At the PBEsol level, trigonal Ba2CaSe3 in P-3m1 shows a static dielectric constant of 13.4.

At the HSE06 level, monoclinic CdI3 in C2 (biaxially strained by +2.4% in the (100) plane) shows a calculated Eg of 2.81 eV.

According to AM05, delta-AuSn (ε_[0001] = -0.75%, uniaxial) has an average DOS within approximately ±0.2 eV of the Fermi level of 0.329 states/eV per atom and an average electron speed at the Fermi level of 11.74 10⁵ m/s.

According to r2SCAN, NaHgS in C2/m has a hole eff. mass (directional harmonic avg.) of 0.844 m₀, a Hill shear modulus of 7.83 GPa, an E_VRH of 20.46 GPa, a ν (Hill average) of 0.307 and a longitudinal sound speed in the polycrystalline material of 2.279 km s⁻¹.

At the HSE06+D3 level, CO2 in Pa-3 (remark: doubtful: two programs disagree under rVV10) shows a mean atomic volume of 15.3 Å^3/atom. In the lab, it shows a volume of 14.82 Å³/atom (150 K, diffraction).

At the EAM (force field) level, PtPd2Ni6 in C2/m shows a lowest ω_opt(Γ) (< 0 if imaginary) of 101.3 cm⁻¹.

According to HSE06, infinite-layer YNiO2 has an average DOS within approximately ±0.2 eV of the Fermi level of 0.074 states/eV per atom and a spin polarisation in the vicinity of the Fermi level of 40.35 %.

At the SCAN level, gaspéite (nickel carbonate) (remark: not the ground state) shows a magnetic moment of 0.40 Bohr magnetons per atom.